Cr₅Mo (Cmmm, No. 65) by r²SCAN → volume 13.3 Å³ per atom
ZrAmBa₂O₆ (P4/mmm, No. 123) by r²SCAN → volume 15.9 Å³ per atom
GaBa₄O (P2₁/m, No. 11) by r²SCAN → volume 41.5 Å³ per atom
IrCsP (P4/nmm, No. 129) by r²SCAN → volume 32.2 Å³ per atom
NdFeO3 (Pnma) by r²SCAN → volume 11.8 Å³ per atom [observed: volume 11.82 Å³/atom (293 K, diffraction)]
Cu₂SiTe₂Se (Cmc2₁, No. 36) by HSE → volume 24.5 Å³ per atom
KPb4Se5 (I4/m) by r²SCAN → volume 29.5 Å³ per atom
MgAs₄ (P4₁2₁2, No. 92) by r²SCAN → volume 23.4 Å³ per atom [observed: volume 22.91 Å³/atom (diffraction)]
Sn₂Sc₂Ca₂O (I4/mmm, No. 139) by r2SCAN+rVV10 → volume 22.8 Å³ per atom
CdSb₂O₆ (P3̄1m, No. 162) by r2SCAN+rVV10 → volume 12.7 Å³ per atom
La3ZnSn2 (Pnma) by r2SCAN+rVV10 → volume 30.5 Å³ per atom
Nd₃KTe₄ (R3̄m, No. 166) by r2SCAN+rVV10 → volume 34.1 Å³ per atom
SnPO₅H (P1̄, No. 2) by r2SCANh → volume 11.5 Å³ per atom
Al₄NiBa (Cmcm, No. 63) by r²SCAN → volume 20.1 Å³ per atom
Mn₄H₇ (P4̄3m, No. 215) by r2SCAN+rVV10 → volume 6.7 Å³ per atom
MgCaBaSb₂ (Cmc2₁, No. 36) by r2SCAN+rVV10 → volume 33.1 Å³ per atom